DFT results

When Al2PSb in #122 is calculated with HSE, the theoretical band gap is 1.80 eV. We ran HSE on ScBiO4 in #65 and found that its theoretical band gap is 1.75 eV. When 2H-tungsten(IV) selenide is calculated with evGW0@r²SCAN, the theoretical band gap is 1.40 eV. In experiments on it, the band gap is 1.32 eV (layered bulk crystal, scanning tunnelling spectroscopy). When Sr2AgO2Br in #166 is calculated with evGW0@r²SCAN, the theoretical band gap is 4.70 eV. We ran HSE on MgCdZn2 in #65 and found that its theoretical band gap is 0.00 eV. When AuGaSe2 in #5 is calculated with HSE, the theoretical band gap is 2.28 eV. When LaPdSn in #194 is calculated with HSE, the theoretical band gap is 0.00 eV. We ran HSEsol on L1₂-ordered Pt3Ag and found that its theoretical band gap is 0.00 eV. When Ba2SrPd6Sn3 in #12 is calculated with HSE, the theoretical band gap is 0.00 eV. When HP3-silicon(IV) sulfide is calculated with SCAN+rVV10, the theoretical band gap is 3.33 eV. When CeSnO4 in #123 is calculated with PBE0, the theoretical band gap is 2.79 eV. When MgHg2Se2Te in #36 is calculated with GGA-PBEsol, the theoretical band gap is 0.00 eV. We ran GGA-PBEsol on TiTaCr4 in #216 ((110) in-plane biaxial strain of -2%) and found that its theoretical band gap is 0.00 eV. When Ga3AlP4 in #156 is calculated with HSE, the theoretical band gap is 2.20 eV. When CuSc4AlTe8 in #111 is calculated with HSEsol, the theoretical band gap is 1.74 eV. We ran HISS+SOC on In3Ga3Al2As8 in #160 (in the In3Ga3Al2Sb8 lattice) and found that its theoretical band gap is 0.00 eV. We ran HSEsol+SOC on BaPt5 in #191 and found that its theoretical band gap is 0.00 eV. We ran DD-r²SCANH on GaCuO2 in C2/m and found that its theoretical band gap is 2.73 eV. Experiment gives GaCuO2 (delafossite) an optical gap of 3.6 eV (direct absorption edge). We ran r²SCAN+rVV10 on HfRuGa5 in #123 and found that its theoretical band gap is 0.00 eV. We ran r²SCAN+rVV10 on CdHg5Te6 in #156 (ε_[0001] = -1.6%, uniaxial) and found that its theoretical band gap is 0.00 eV. When RbCuZnSe2 in #67 is calculated with HLE17, the theoretical band gap is 2.69 eV. We ran HSE on CdCuSb2 in #38 (in the AuCuSb2 lattice) and found that its theoretical band gap is 0.00 eV. When AgPbBr3 in #6 is calculated with sX-LDA, the theoretical band gap is 3.32 eV. We ran r²SCAN on Lu2YBiO6 in R3 (on the lattice of Lu2BiSbO6) and found that its theoretical band gap is 3.79 eV.